Calculated properties

Sc2In3 (P4/m) / PET-OMAD-S (machine-learned potential) / formation energy: -0.45 eV/atom
HfSb (P2₁3) / r²SCAN+SOC / volume: 22.0 Å³/atom
Y2ScInN (P4/mmm) / vdW-DF3-opt2 / density of states within about 0.4 eV of the Fermi level: 0.493 states/eV per atom
kesterite-type Cu₂GeTe₄Zn, Sc-for-Zn substitution, 1/4 substitution / PBEsol / substitution energy: -0.85 eV
Mg₂Pb₂S₅Sn (R-3m) / PBEsol / shear modulus (Hill average): 34.18 GPa / Young's modulus (Hill average): 87.32 GPa / elastic constant C11: 99.73 GPa / elastic constant C12: 40.46 GPa / elastic constant C13: 50.09 GPa / elastic constant C33: 110.6 GPa
AlPt₂SiZn₄ (P-6m2), (11-20) surface plane, 6.3 Å thick layer / HSE06 / work function: 4.76 eV
Ti3Rh4Au (R-3m), (10-10) surface, 5.0 Å film / r2SCAN / surface energy: 2.00 J/m2
Ge₂Sn (Pmm2), neutral Ge vacancy (site 4 of 8), supercell size: 24 atoms, chemical potential limit: Sn-rich / LDA / formation energy: 2.19 eV
MgLaYAg (P4mm), Pb substituting for Mg, 1 in 8 / r2SCAN / substitution energy: -1.42 eV
4Hb-tantalum disulfide (P6₃/mmc), N-for-S substitution (site 1 of 2), 1/24 substitution / HSE06+D3(BJ) / density of states within about 0.4 eV of the Fermi level: 0.401 states/eV per atom
As₂ClFMg₂O₈Pb₂ (C2) / LDA (remark: doubtful: it includes the strain energy of another functional's geometry) / energy of mixing from PbMgAsO4F and PbMgAsO4Cl in the C2/c structure: 11.09 meV/atom
BaCaTe₄ (P4/nbm), (100) surface plane, 6.9 Å thick layer / N12 (remark: doubtful: it includes the strain energy of another functional's geometry) / surface energy: 0.33 J/m2
ZrTiO₄ (zirconium titanate) (P-42₁m) / LDA+U / calculated band gap: 2.49 eV [measured: ZrTiO4 (alloy, Pbcn): band gap = 3.65 eV (diffuse reflectance at room temperature)]
B3 beryllium telluride / PBEsol / calculated widest gap near the Fermi level: 1.836 eV / calculated gap between filled and empty levels: 1.836 eV [measured: band gap = 2.8 eV (zinc blende, 300 K, indirect, optical reflection)]
Ba₃CaMg₂ (P4/mmm) / HSEsol / density of states within about 0.4 eV of the Fermi level: 0.940 states/eV per atom
KO₃Tc (P2₁/m), (001) surface plane, 6.5 Å thick layer / BEEF-vdW (remark: doubtful: it includes the strain energy of another functional's geometry) / surface energy: 0.16 J/m2